Calculated properties

TlAl2P3 (space group I-4m2) by PET-OMat-S (machine-learned potential) → bulk modulus K 69 GPa
ordered Sn0.0625Ge0.1875Si0.75 (space group R3m) by r2SCAN → formation energy 0.05 eV per atom
W2AgPt (space group Pmm2) by PET-OMat-S (machine-learned potential) → bulk modulus K 240 GPa
HfSnSi2O8 (space group Immm) by PBE (remark: without LO-TO splitting) → highest Γ-point phonon frequency 839 1/cm
ordered Hf0.5Ti0.5GeO4 (space group C222) by MACE-MPA-0 (machine-learned potential) → mean atomic volume 12.0 Å³/atom
ordered Ta0.5Nb0.5SeSI2, 2D form, +1.5% uniaxial strain in its plane, at right angles to a shortest lattice vector by PBEsol → electron affinity χ 3.74 eV
In4Cl3Br (space group P4/mmm) by PET-MAD-S 1.6 (machine-learned potential) (remark: without LO-TO splitting) → highest Γ-point phonon frequency 172 1/cm
LiAuS2 (space group C2/c) by PBE+D4 (remark: doubtful: it relaxed to a cell whose proportions differ from the given one's by over 8%) → formation energy -0.54 eV per atom
Ge4SSe3 (space group Pm), at 1 GPa by HSE06 → calculated bandgap energy 1.18 eV; vs lab value: GeS0.25Se0.75 (alloy, Pnma): band gap 1.27 eV (nanostructure, diffuse reflectance)
perovskite-type LaRh3B, +2.25% uniaxial strain along [001] by PBEsol → D_calc 9.993 g cm⁻³, mean distance to the closest neighbouring atom 2.286 angstrom, minimum first-shell coordination distance d_min of B 2.100 angstrom, longest B–X distance (X = first-shell neighbor) 2.159 angstrom, average lateral strain -0.567 %
Ta3PtSi4 (space group Pm), -1% biaxial strain in the (001) plane by PBEsol → unit-cell edge length a 4.988 angstrom, b 3.839 angstrom, lattice parameter c 6.356 angstrom, D_calc 11.73 g cm⁻³, mean distance to the closest neighbouring atom 2.458 angstrom, minimum first-shell coordination distance d_min of Pt 2.370 angstrom
NiCO3 (space group R-3c) by r2SCAN (remark: not the ground state) → mean atomic volume 8.9 Å³/atom; vs lab value: volume 8.98 Å³/atom (diffraction)
Cs2Pb2Cl3I3 (space group P-4m2), at 6 GPa by r2SCAN+rVV10 → mean atomic volume 35.7 Å³/atom
SnWO5 (space group I4mm) by SevenNet-l3i5 (machine-learned potential) (remark: without LO-TO splitting) → highest Γ-point phonon frequency 964 1/cm
Fe2PtPd (space group I4/mmm) by LDA (remark: doubtful: it includes the strain energy of another functional's geometry) → formation energy -0.07 eV per atom
WRuN2 (space group P3m1) by PET-MAD-S 1.6 (machine-learned potential) → mean atomic volume 10.1 Å³/atom